Computed values

Calculations on oldhamite (CaS) (using the r²SCAN-relaxed structure) with RPA yield a formation energy per atom of -2.46 eV atom⁻¹. In experiments on CaS (Fm-3m), the formation enthalpy is -480 kJ/mol (298 K).
Calculations on cubic Nb3Sn with r2SCAN0 yield a magnetization M of 0.18 μB/atom.